We ran DFT-HSE06 on Tl3LaTb2Te6 (C2/m) (remark: 4f levels left out) and found that its calculated band gap is 1.07 eV.

We ran DFT-r2SCAN on Sc6Si2Bi (Immm) and found that its electrons per atom (filled shells, Bi 6p) is 3.9 and its band centre from the Fermi level (filled shells, Bi 6p) is -3.51 eV.

When CaIrAl4 (Pmma) is calculated with DFT-r2SCAN, the permittivity at 633 nm (ε1) is 15 and the permittivity at 633 nm (ε2) is 28.

When Fe5Ga2Al (I4/mmm) is calculated with DFT-r2SCAN, the mean interband ε2 from 800 to 2500 nm is 24.

We ran r2SCAN+U on MnAmO3 (Pnma) and found that its magnetisation is 0.39 T and its spin polarisation at Fermi level is 19 %.

When NiP4O11 (P21/c) is calculated with r2SCAN+U, the nearest neighbours (P–O) is 1.46 Å and the nearest neighbours (Ni–O) is 2.02 Å.

When BaAl(BO3)F2 (P-62c) is calculated with GW (G0W0 from r2SCAN), the calculated least direct gap is 10.03 eV, the quasiparticle weight at valence top is 0.81, the quasiparticle weight at conduction bottom is 0.87, the calculated band gap with spin-orbit coupling is 9.93 eV and the calculated least direct gap with spin-orbit coupling is 10.02 eV. In experiments on BaAl(BO3)F2 (P-62c), the optical gap is 7.52 eV (UV absorption edge).

When C12H14Br2CdN2 (P21/c) is calculated with r2SCAN+rVV10, the energy above hull is 147 meV/atom, the cohesive energy is 4.65 eV/atom and the density is 2.29 g/cm³.

When Ba2LaNbO6 (I4/m) is calculated with DFT-r2SCAN, the electrons per atom (filled shells, Ba 5p) is 5.9, the band centre from the valence band top (filled shells, Ba 5p) is -10.81 eV, the electrons per atom (filled shells, La 5d) is 1.3, the band centre from the valence band top (filled shells, La 5d) is -2.18 eV, the electrons per atom (filled shells, La 4f) is 0.3 and the band centre from the valence band top (filled shells, La 4f) is -1.13 eV.

When K3NdSm2Te6 (C2/m) is calculated with r2SCAN+rVV10, the electron density of states mass is 1.3 m_e, the effective density of conduction states at 300 K is 3.7e+19 per cm³, the distance to the next conduction band is 0.26 eV, the hole mass is 0.53 m_e, the hole density of states mass is 1.0 m_e and the effective density of valence states at 300 K is 2.6e+19 per cm³.

We ran DFT-HSE06 on C5H6O3 (P212121) and found that its calculated least direct gap is 6.33 eV and its calculated band gap with spin-orbit coupling is 6.26 eV.

When Sr2BiAlO6 (Fm-3m) is calculated with DFT-r2SCAN, the energy above hull is 36 meV/atom, the cohesive energy is 5.12 eV/atom, the density is 6.72 g/cm³ and the formation energy with spin-orbit coupling is -2.422 eV/atom.